DFT results

We ran MACE-MPA-0 (machine-learned potential) on MoFe2B4 (space group Immm) (-0.75% uniaxial strain along [001]) and found that its elastic strain energy is 0.722 meV/atom and its uniaxial stress (tension positive) is -3.779 GPa.
We ran HSE on diamond (C) and found that its calculated Eg (direct) is 6.981 eV. As measured, it has a smallest direct gap of 7.3 eV (diamond).
We ran r²SCAN on LiSbWO6 (space group Imma) and found that its ΔEf is -2.0 eV/atom.
When Mn2FePt (space group P4/mmm) is calculated with PBE+rVV10L, the cell volume per atom is 13 Å³ per atom.
When L10 FeNi is calculated with GGA-PBEsol, the density of states within about 0.2 eV of the Fermi energy is 0.645 states/eV per atom, the mean carrier speed at the Fermi energy is 4.546 10⁵ m/s, the spin polarisation of the electronic states near the Fermi level is -30.97 %, the G_VRH is 101.2 GPa, the Young's modulus E in the Hill approximation is 260.8 GPa and the C11 is 385.7 GPa.
When LaGa3B4O12 (space group R32) is calculated with HSE, the calculated band gap is 6.2 eV.
When ZrMoN2 (space group P3m1) (sheared by +3.38% between the [0001] and [1-100] axes) is calculated with PET-OMAD-S (machine-learned potential), the elastic strain energy is 6.561 meV/atom and the shear stress component is 5.752 GPa.
We ran LDA on Ir2Si (space group P6_3/mmc) and found that its density of states within about 0.2 eV of the Fermi energy is 0.473 states/eV per atom.
When Pb5V4SnO15 (space group Cm) is calculated with PBE+U, the a is 11.37 Å, the unit-cell parameter b is 5.443 Å, the length of lattice vector c is 11.97 Å and the β angle of the conventional unit cell is 94.00 deg.
When NbTa5C6 (space group P-3m1) is calculated with PET-OMAD-S (machine-learned potential) (remark: without LO-TO splitting), the ω_max(Γ) is 696 1/cm.
We ran MACE-MPA-0+D3(BJ) (machine-learned potential) on InS (space group P6_3/mmc) and found that its cell volume per atom is 27 Å³ per atom. As measured, InS (Pnnm) has a volume of 23.29 Å³/atom (diffraction).
When bcc Fe (space group Im-3m) is calculated with GGA-PBEsol, the bulk modulus B0 is 219 GPa. As measured, Fe (Im-3m) has a bulk modulus of 168.3 GPa (300 K).